O<sub>3</sub>SeTl<sub>2</sub> (P321) by r²SCAN+rVV10 → total magnetic moment per atom 0.0 μ_B/atom
C<sub>2</sub>N<sub>2</sub>S<sub>2</sub>Sr (C2/m) by DFT (r2SCAN) → atomic volume 21 Å³/atom [expt.: C2N2S2Sr (C2/c): volume 19.12 Å³/atom (diffraction)]